Simulation summary

Compound & Space group & System & Functional & Remark & Result & lab value \\
\hline
orthorhombic MgPdNiO$_4$ & Imma & Pt on the Pd site (Pt$_{Pd}$), 1 in 4 & r²SCAN & - & lattice constant a 5.887 Å; lattice constant b 6.043 Å; lattice constant c 8.568 Å; mean distance from the doped site to its 6 nearest neighbours 2.023 Å; change in volume per atom 0.439 % & - \\
orthorhombic Th$_4$N$_2$Bi$_2$SO & C222 & - & OFR2 & - & computed band gap 0.36 eV & - \\
tetragonal CaLa$_4$Au$_5$ (110) & P4/mmm & 10.4 Å film & optB88-vdW & - & computed band gap 0.00 eV & - \\
rhombohedral Al$_4$Ti$_3$C$_6$ & R$\bar{3}$m & Hf on the Ti site (Hf$_{Ti}$) (site 2 of 2), 1 in 12 & GGA-PBEsol & - & substitution energy -0.32 eV & - \\
InAl2B2As5 & Cm & (010) surface, 3.8 Å film & r²SCAN & - & electron affinity 3.96 eV & - \\
HfCu$_2$In & - & (110) film, about 9 Å thick, with Co for the outermost Cu & r²SCAN & doubtful & work function 4.17 eV & - \\
Ti8Ir2Ga & C2/m & (110) surface, 12.3 Å film & r²SCAN & - & work function 3.45 eV & - \\
rhombohedral Ca$_3$LaY$_3$Te$_8$ & R$\bar{3}$m & neutral Te-on-Ca antisite (Te$_{Ca}$), 30-atom cell, from the pure elements & HSE & doubtful: it includes the strain energy of another functional's geometry & formation energy 2.65 eV & - \\
rhombohedral MoGeO$_2$ & R$\bar{3}$m & - & BLYP & doubtful: it includes the strain energy of another functional's geometry & formation energy -1.22 eV/atom & - \\
orthorhombic ordered W$_{0.5}$Mo$_{0.5}$C & Imm2 & Se on the C site (Se$_{C}$) (next to 4 Mo and 2 W), 1 in 16 & r²SCAN & - & lattice constant a 2.943 Å; lattice constant b 11.46 Å; lattice constant c 5.096 Å; mean distance from the doped site to its 6 nearest neighbours 2.351 Å; change in volume per atom 3.500 % & - \\
SrHf2N3 & Immm & neutral Sr vacancy, 30-atom cell & GGA-PBEsol & - & density of states within about 0.4 eV of the Fermi level 0.218 states/eV per atom & - \\
W$_2$CuYO$_8$ & P-1, no. 2 & - & vdW-DF-cx & - & volume 12.8 Å³/atom & W2CuYO8 (P1): volume 12.59 Å³/atom (diffraction) \\
ZnIn8 & - & (100) film, about 10 Å thick ({110} on the underlying cubic axes) & mTASK & - & density of states within about 0.2 eV of the Fermi level 0.365 states/eV per atom & - \\
CoPt2Cu & - & (110) film, about 8 Å thick, with Ir for the outermost Co & vdW-DF2 & - & density of states within about 0.2 eV of the Fermi level 1.160 states/eV per atom; spin polarisation near the Fermi level -28.51 %; largest spin moment on one atom 1.861 μB & - \\
orthorhombic Ti$_2$Ru$_3$Ir$_3$Al$_4$ & Imm2 & neutral Al-on-Ru antisite (Al$_{Ru}$) (site 2 of 3), 24-atom cell & rev-vdW-DF2 & - & density of states within about 0.4 eV of the Fermi level 0.213 states/eV per atom & - \\
GaAl2B2N5 & Imm2 & (010) surface, 14.3 Å film & DFT-LDA & - & ionization potential 4.56 eV & - \\